With r²SCAN, we obtain for cubic Co2VTa (space group Fm-3m) a bulk modulus of 212 GPa.
With r²SCAN, we obtain for K4CuNiS4 (space group P-1) a volume of 25.4 Å³/atom.
Calculations on monoclinic PdNi3Cr4As4 (space group Pm) with r²SCAN yield a formation energy of -0.33 eV/atom.
Calculations on SmCo3B2 (space group P6/mmm) (no spin) with GGA-PBE yield a density of 8.67 g/cm³ and a states at Fermi level of 0.55 per eV per atom.
Calculations on monoclinic Nb9Se (space group C2/m) with r²SCAN+rVV10 yield a formation energy of -0.14 eV/atom.
Calculations on monoclinic EuBaCs2Br6 (space group P2_1/c) with GGA-PBE yield a calculated least direct gap of 0.91 eV.
With r²SCAN+rVV10, we obtain for rhombohedral InTl3Cl4 (space group R3m) a density of 6.08 g/cm³ and a cohesive energy of 3.01 eV/atom.
With GW (G0W0@r²SCAN), we obtain for orthorhombic Au4Tl2Se3 (space group Pmmn) (start: r²SCAN) a calculated band gap of 1.67 eV.
With GGA-PBE, we obtain for GaBN2 (space group I-42d) a density of 5.34 g/cm³, an energy above competing phases of 238 meV/atom and a cohesive energy of 5.47 eV/atom.
With r²SCAN+rVV10, we obtain for Zr2AsSe2 (space group R-3m) a net magnetic moment of 0.00 μB/atom.
Calculations on rhombohedral ZrI2 (space group R3m) with diffusion Monte Carlo on cohesion (with LDA's fixed nodes, against r²SCAN+rVV10) yield a correction by diffusion Monte Carlo to the cohesive energy of -0.01 eV per atom.
With r²SCAN+rVV10, we obtain for tetragonal IrOF4 (space group I4/m) a calculated band gap of 0.82 eV.
With r²SCAN+U, we obtain for CaNiPt3O8 (space group R-3m) a density of 7.54 g/cm³ and an energy above competing phases of 12 meV/atom.
Calculations on orthorhombic Sn2Mg (space group Immm) with GGA-PBE yield a bulk modulus of 45 GPa.
With r²SCAN, we obtain for orthorhombic EuNaPS4 (space group Ama2) (remark: the magnetic order is undecided) a largest atomic moment of 6.84 μB, a magnetisation of 0.50 T and a lead of parallel spins over the best other order of 0.0 meV per magnetic atom.
Calculations on triclinic Fe3Mn2Li3O8 (space group P1) with r²SCAN yield an energy above competing phases of 25 meV/atom.
With r²SCAN+rVV10, we obtain for tetragonal TaCu2LiSe4 (space group I-42m) a net magnetic moment of 0.00 μB/atom.
Calculations on orthorhombic AgK2Sb (space group Cmcm) with r²SCAN yield a density of 3.73 g/cm³, an energy above competing phases of -28 meV/atom and a cohesive energy of 2.29 eV/atom.
With r²SCAN, we obtain for SrCa2Mn2O7 (space group I4/mmm) a calculated band gap of 1.23 eV.
With HSE, we obtain for Li2CuO2 (space group Immm) a calculated band gap of 3.49 eV.
Calculations on LaHfSbO6 (space group P-6c2) with r²SCAN yield a net magnetic moment of 0.00 μB/atom.
Calculations on monoclinic YAsF8 (space group P2/m) with GGA-PBE yield a calculated band gap of 4.59 eV.
Calculations on TlInF4 (space group Pmma) with HSE yield a volume of 17.2 Å³/atom.
With r²SCAN+rVV10, we obtain for monoclinic AgRbB2Se4 (space group P2/m) a formation energy of -0.39 eV/atom.
Calculations on trigonal Bi2Ge2Te5 (space group P-3m1) with r²SCAN+D4 yield a density of 6.81 g/cm³ and an energy above competing phases of 46 meV/atom. When it is measured, the density is 7.17 g/cm³ (trigonal, 293 K, from X-ray cell).
With r²SCAN+U, we obtain for rhombohedral MoVFeO7 (space group R-3) a volume of 17.5 Å³/atom. When MoVFeO7 (P-1) is measured, the volume is 14.30 Å³/atom (153 K, diffraction).
Calculations on half-Heusler SnRhTa with r²SCAN+rVV10 yield a volume of 19.3 Å³/atom.
Calculations on hexagonal Fe2Cs3Cl9 (space group P6_3/mmc) with r²SCAN+U+rVV10 yield a volume of 28.4 Å³/atom. As measured, it has a volume of 28.79 Å³/atom (diffraction).
With HSE, we obtain for BaReO3N (space group P41) a volume of 19.4 Å³/atom.
With r²SCAN, we obtain for KIrCl2F4 (space group C2/c) a spin polarisation of a current along its best direction of 0.0 %, a largest altermagnetic splitting of 0.00 eV, a mean altermagnetic splitting of 0.000 eV and a lead of the best altermagnetic order over the best other of -4.9 meV per magnetic atom.
Calculations on orthorhombic ZnGeN2 (space group Pna21) with HSE yield a calculated least direct gap of 3.21 eV. Experimentally, it has a band gap of 3.3 eV (orthorhombic, direct).
Calculations on chalcopyrite CdSiAs2 with DD-r²SCANH with spin-orbit coupling yield a calculated band gap of 1.54 eV. Measurements on it find a band gap of 1.51 eV (chalcopyrite).